[PBE0] SnGeS3 (P21/c, no. 14): calculated band gap = 3.2 eV; vs measured: band gap 2.23 eV
[BLYP] body-centered cubic silver phosphate: calculated band gap = 0.2 eV
[OFR2] rock-salt calcium selenide (Fm-3m, no. 225) (remark: without LO-TO splitting): highest zone-center phonon frequency = 186 cm-1; vs measured: highest zone-centre phonon 168 cm⁻¹ (single crystal, infrared reflection)
[AM05] titanite (calcium titanium silicate) (C2/c, no. 15): elastic constant C33 = 239 GPa, elastic constant C44 = 54.4 GPa, elastic constant C66 = 70.6 GPa
[vdW-DF2] rock-salt LaS (Fm-3m) (remark: the same as without the splitting, since it is a metal in vdW-DF2): highest phonon at Γ with LO-TO splitting = 232 cm⁻¹
[PBE+D3] NbS2Cl2 (C2/m, no. 12): formation energy = -1.1 eV/atom
[r2SCAN+rVV10 with independent particles and r2SCAN+rVV10's gap, at 589 nm] rock-salt sodium bromide (Fm-3m, no. 225), based on the r²SCAN-rVV10 crystal structure: refractive index = 1.75, birefringence = 0.000; vs measured: refractive index 1.6412 (at 589.3 nm)
[HSE06+D3] rutile manganese(II) fluoride (P42/mnm, no. 136) (remark: D3 may have made this false): lattice constant a = 4.856 Å, lattice constant c = 3.296 Å; vs measured: a = 4.873, c = 3.31 Å (rutile)
[vdW-DF2] C15 ScCo2: spin moment of Sc = 0.25 μB, spin moment of Co = 1.10 μB
[r2SCAN+rVV10] antifluorite diberyllium boride (Fm-3m, no. 225): bulk modulus = 149 GPa; vs measured: bulk modulus 126 GPa (ceramic, ultrasonic velocity)
[r2SCAN0] magnesium aluminate spinel (Fd-3m, no. 227): static dielectric constant = 8; vs measured: static permittivity 8 (spinel, single crystal, at 1 MHz)
[PET-OMat (a learned potential that was trained on PBE), at its own relaxed structure and not DFT's] Sc5Ge3 (P63/mcm): volume = 20 Å³/atom
[vdW-DF2] langbeinite-type thallium cadmium sulfate: lattice constant a = 10.657 Å; vs measured: a = 10.374 Å (diffraction)
[MS2] LuCo3 (R-3m, no. 166) (remark: in its own antiferromagnetic order): net magnetic moment = 0.0 μB/atom
[r2SCAN+D3, Reuss's bound, as under hydrostatic pressure] KCN (potassium cyanide) (Pmmn, no. 59): bulk modulus = 18 GPa; vs measured: KCN (cubic, Fm-3m): bulk modulus 14.3 GPa (single crystal, 298 K, derived from single-crystal elastic constants)
[LDA] kyawthuite (bismuth antimonate) (C2/c, no. 15): static dielectric constant = 22; vs measured: static permittivity 19.3 (powder, microwave dielectric measurement)
[r2SCAN, Reuss's bound at 300 K] BN (F-43m): bulk modulus = 378 GPa; vs measured: bulk modulus 381 GPa (zincblende, single crystal, Brillouin scattering)
[r2SCAN] Cd2SiO4 (Fddd): isotropic shear modulus = 45.3 GPa, elastic constant C11 = 197 GPa, elastic constant C12 = 70.3 GPa, elastic constant C33 = 285 GPa, elastic constant C66 = 42.2 GPa
[BEEF-vdW] LiOH (P4/nmm): volume = 10 Å³/atom; vs measured: volume 9.08 Å³/atom (diffraction)
[r2SCAN0] SiP2O7 (Pa-3) (remark: the highest of several): LO phonon at Γ = 1393 cm⁻¹
[r2SCAN-L] SrGa2S4 (strontium thiogallate) (Fddd, no. 70): formation energy = -1.3 eV/atom
[optB86b-vdW] Ca3Al2Si3O12 (Ia-3d): formation energy = -3.2 eV/atom; vs measured: formation enthalpy -6632.8 kJ/mol (grossular, 298 K, calorimetry)
[HSE06] BiVO2(SeO3)2 (P21/c, no. 14), geometry: r2SCAN (remark: it relaxed far from the starting structure): calculated least direct gap = 3.69 eV
[rev-vdW-DF2] kagome-staircase nickel orthovanadate: lattice constant a = 5.872 Å, lattice constant b = 11.398 Å, lattice constant c = 8.186 Å; vs measured: a = 5.927, b = 11.377, c = 8.233 Å (orthorhombic Kagome-staircase, 300 K, Cmca setting, powder XRD, on the paper's own axes)
[r2SCAN0] theta-Fe4Al13 (C2/m, no. 12): spin moment of Fe = 2.67 μB
[HSE06+D3] Fe2SiO4 (Pnma) (remark: D3 may have made this false): calculated band gap = 3.1 eV
[optB86b-vdW] KB3O5 (P21/c): formation energy = -2.5 eV/atom; vs measured: K2B6O10 (phase not stated): formation enthalpy -1107.4 kcal/mol, or -2.6679 eV/atom (polycrystal, 298 K, solution calorimetry)
[LAK] La5Ge3 (P63/mcm, no. 193): volume = 32 Å³/atom
[optB88-vdW] SrBi2Nb2O9 (Cmc21): lattice constant a = 25.016 Å, lattice constant b = 5.584 Å, lattice constant c = 5.592 Å; vs measured: a = 25, b = 5.506, c = 5.506 Å (diffraction, on the paper's own axes)
[PBE] mullite-type BiMn2O5: isotropic shear modulus = 68.0 GPa, isotropic Young's modulus = 175 GPa, isotropic Poisson's ratio = 0.283, elastic constant C11 = 154 GPa, elastic constant C12 = 99.7 GPa, elastic constant C13 = 78.0 GPa
[MS2] Rb2CO3 (rubidium carbonate) (P21/c, no. 14): lattice constant a = 5.852 Å, lattice constant b = 9.980 Å, lattice constant c = 7.516 Å, cell angle β = 97.21 degrees
[BEEF-vdW] fcc aluminum: isotropic shear modulus = 33.8 GPa, isotropic Young's modulus = 89.5 GPa, isotropic Poisson's ratio = 0.321, elastic constant C11 = 123 GPa, elastic constant C12 = 63.8 GPa, elastic constant C13 = 63.8 GPa; vs measured: shear modulus 27 GPa (291 K), Young's modulus 70 GPa (bulk), Poisson's ratio 0.34 (pure, soft), C11 106.9 GPa (single crystal, 293 K, ultrasonic), C12 62.2 GPa (single crystal, 293 K, isothermal)